Simulation summary

PET-OMat-S (machine-learned potential) gives monoclinic TiV5 in P2/m an atomic volume of 14 Å^3/atom. hybrid DFT (HSE06) predicts that rhombohedral Au2Ni3Sn2 in R-3m has an atomic volume of 16 Å^3/atom. PET-OMAD-S (machine-learned potential) gives GeSi3 in R-3 (+0.5% biaxial strain in the (0001) plane) an atomic volume of 19 Å^3/atom. DFT (PBEsol) gives wurtzite MgTe in P63mc (at 3 GPa) an atomic volume of 31 Å^3/atom. Measurements on MgTe (P63mc) at ambient pressure find a volume of 32.42 Å³/atom (diffraction). vdW-DF3-opt2 predicts that monoclinic Mg2CoZn2Hg in C2/m has an atomic volume of 16 Å^3/atom. DFT (LDA) predicts that 1T-PtS2 in P-3m1 (P = 1.5 GPa) (remark: doubtful: it relaxed to a cell whose proportions differ from the given one's by over 8%) has an atomic volume of 16 Å^3/atom. Measurements on PtS2 (P-3m1) at ambient pressure find a volume of 18.26 Å³/atom (diffraction). DFT (PBEsol) predicts that rhombohedral Pb4SnTe5 in R-3m (biaxially strained by -2% in the (0001) plane) has an atomic volume of 32 Å^3/atom. DFT (r2SCAN) predicts that cubic Ca2AuBi in Fm-3m (biaxially strained by -0.75% in the (001) plane) has an atomic volume of 27 Å^3/atom. LAK predicts that tetragonal Zr2N2O in I4/mmm (biaxially strained by +1.6% in the (001) plane) has an atomic volume of 18 Å^3/atom. PET-OMat-S (machine-learned potential) predicts that monoclinic GaAl3PBi3 in Cm has an atomic volume of 30 Å^3/atom. r2SCAN+rVV10 predicts that tetragonal Co2PdSi2 in P4/mbm has an atomic volume of 11 Å^3/atom. PET-MAD-S 1.6 (machine-learned potential) predicts that tetragonal HfTaW2Mo4 in P4/mmm has an atomic volume of 17 Å^3/atom. DFT (PBEsol) predicts that monoclinic CdZn2S3 in Cc has an atomic volume of 21 Å^3/atom. DFT (r2SCAN) predicts that tetragonal BeO in I4/m (biaxially strained by +4.5% in the (001) plane) has an atomic volume of 9 Å^3/atom. In experiments on unstrained BeO (P63mc), the volume is 6.90 Å³/atom (diffraction). DFT (r2SCAN) predicts that orthorhombic TaNbGe in Fmmm has an atomic volume of 17 Å^3/atom. DFT (LDA) gives cubic HfS2 in Pa-3 an atomic volume of 20 Å^3/atom.